Simulation summary

FePI in Pmn2₁, -2% axial strain in the [010] direction by revPBE (remark: without LO-TO splitting) -> highest zone-center phonon frequency 385 cm⁻¹
MoAl in Cmmm, constrained to the WMo lattice by DFT (PBE) -> theoretical band gap 0.0 eV
ZnMg₅O₆ in C2/m, (010) in-plane biaxial strain of +0.75% by DFT (PBE) -> lattice constant a 15.77 Å, lattice constant b 3.005 Å, lattice constant c 5.258 Å, density 3.997 g/cm³, mean distance to the nearest neighbour 2.129 Å, shortest distance from O to its first shell of neighbours 2.116 Å
SnIn₂Ag₃ in P4/mmm, +2.25% axial strain in the [100] direction by DFT (LDA) -> density of states within about 0.2 eV of the Fermi level 0.361 states/eV per atom, uniaxial stress, positive in tension 0.701 GPa
ordered YMg₁.₅Cd₂.₅ in Amm2 by PET-OMat-S (machine-learned potential) (remark: without LO-TO splitting) -> highest zone-center phonon frequency 317 cm⁻¹
ZnAuNiPt in F4̄3m by DFT (r2SCAN) (remark: doubtful) -> density of states within about 0.2 eV of the Fermi level 0.566 states/eV per atom
AlScYN₃ in Amm2 by DFT (PBEsol) -> formation energy -1.5 eV per atom
Mg2SiO4 in P-3m1, +2% uniaxial strain along [0001], other dimensions held by PBE+D3(BJ) -> mean electron effective mass 0.39 electron masses
BiNaO₂ in R3̄m by DFT (LDA) -> energy relative to the P4mm structure 126.0 meV/atom
BiSbS3, sheet, -1.6% biaxial strain in its plane by DFT (PBE) -> theoretical smallest direct gap 1.300 eV
Si₃CO₈ in C2 by DFT (PBEsol) -> formation energy -2.4 eV per atom
TaCrN2 in P4/mmm by PET-OMat-S (machine-learned potential) -> shear modulus (Hill average) 101.2 GPa, Young's modulus (Hill average) 269.9 GPa, elastic constant C11 404.4 GPa, elastic constant C12 254.8 GPa, elastic constant C13 129.7 GPa, elastic constant C33 583.6 GPa
MnSeO₄ in Cmcm by PBE+U (remark: not the ground state) -> theoretical band gap 1.3 eV
TaP in P-62m by PET-OMat-S (machine-learned potential) -> elastic constant C44 71.86 GPa
L12 FePd₃ by DFT (PBEsol) -> elastic constant C12 167.5 GPa, elastic constant C44 108.3 GPa, largest spin moment on one atom 3.248 μB, Poisson's ratio (Hill average) 0.327, longitudinal speed of sound in a polycrystal 5.223 km/s, transverse speed of sound in a polycrystal 2.649 km/s [lab value: C44 = 90 GPa (L12 ordered (Cu3Au type), 80 K), ordered moment = 2.73 μB (Cu3Au type, for Fe, 300 K, neutron diffraction and magnetization)]
SnHfO₄ in R3̄m, pressurized to 8 GPa by DFT (PBEsol) -> volume 10 Å³ per atom